Simulation summary

crystal & symmetry & system & theory & remark & result & measured \\
\hline
trigonal AlAsIn3P3 & P3m1 & uniaxial [0001] strain of -0.75% & GFN1-xTB (tight binding) & - & volume 25.3 Å³ per atom & - \\
tetragonal hafnia & P42/nmc & - & HSE06@PBE & - & calculated smallest direct gap 6.630 eV & HfO2 (phase not stated): smallest direct gap = 5.9 eV \\
Rb2WCl6 & Fm-3m & - & GGA-PBE & - & Poisson's ratio (Hill average) 0.289; longitudinal speed of sound in a polycrystal 2.247 km/s; transverse speed of sound in a polycrystal 1.225 km/s; elastic Debye temperature 131.7 K & - \\
rhombohedral zinc telluride & R3m & - & Stillinger-Weber (force field) & - & volume 28.4 Å³ per atom & ZnTe (F-43m): volume = 28.22 Å³/atom (diffraction) \\
hexagonal MoS2Se2Sn & P-6m2 & - & PBE+D3(BJ) & - & calculated band gap 0.00 eV & - \\
orthorhombic Ge3NiPd5 & Amm2 & (001)-plane biaxial strain: -2.4% & r²SCAN & - & longest distance from Ni to its first shell of neighbours 2.395 Å; strain normal to the (001) plane 3.235 % & - \\
monoclinic HgMg2Se4Zn & Cm & - & PET-OMat-S (machine-learned potential) & - & formation energy -0.83 eV per atom & - \\
weberite-type Ag2CoF7Ga & - & - & r²SCAN & - & magnetic moment 0.00 μB per atom & - \\
CsCl-type RuV & - & - & r²SCAN & - & density of states within about 0.2 eV of the Fermi level 0.993 states/eV per atom; mean Fermi velocity 4.209 10⁵ m/s; spin polarisation near the Fermi level 71.21 %; largest spin moment on one atom 0.956 μB & - \\
hexagonal Co9Mo & P-6m2 & +1.6% (0001) biaxial strain, out-of-plane dimension fixed & EAM (force field) & - & energy relative to the unstrained cell 6.974 meV/atom; mean in-plane stress, positive in tension 5.704 GPa & - \\
trigonal AlAs2In2Sb & P3m1 & (0001)-plane biaxial strain: -0.8% & PET-OMat-S+D3(BJ) (machine-learned potential) & without LO-TO splitting & highest zone-center phonon 345 cm⁻¹ & - \\
monoclinic HZO & Pc & - & LDA & - & volume 10.9 Å³ per atom & - \\